Q: What does MACE-MPA-0 (machine-learned potential) give for ordered Si<sub>0.5</sub>Ge<sub>0.25</sub>Sn<sub>0.25</sub> (R3m, #160) ((0001)-plane biaxial strain: -1.2%)?
A: The volume per atom is 24.0 Å³ per atom.

Q: What does rSCAN give for Nb<sub>3</sub>CN<sub>2</sub> (C2/m, #12)?
A: The volume per atom is 11.1 Å³ per atom.

Task: estimate the r²SCAN result for Al<sub>3</sub>Ga<sub>2</sub>InN<sub>6</sub> (P3m1, #156) ((10-10)-plane biaxial strain: -0.8%).
Answer: volume per atom 11.4 Å³ per atom

Q: What does PBE give for Pb3STe2 (I4/mmm) (+2.4% uniaxial strain along [001])?
A: The volume per atom is 33.8 Å³ per atom.

Task: estimate the PBEsol result for MoGeSi (Pnma, #62) ((001)-plane biaxial strain: -1.2%).
Answer: volume per atom 14.5 Å³ per atom

Q: What does PBE give for Cu2GaN2I (I-4m2)?
A: The volume per atom is 14.2 Å³ per atom.

Q: What does r²SCAN give for Si-III?
A: The volume per atom is 18.4 Å³ per atom.
Experimentally, it has a volume of 18.26 Å³/atom (diffraction).

Q: What does CHGNet 0.3.0 (machine-learned potential) give for ordered W<sub>0.5</sub>Mo<sub>0.5</sub> (Cmme, #67) ((100)-plane biaxial strain: +2%)?
A: The volume per atom is 16.3 Å³ per atom.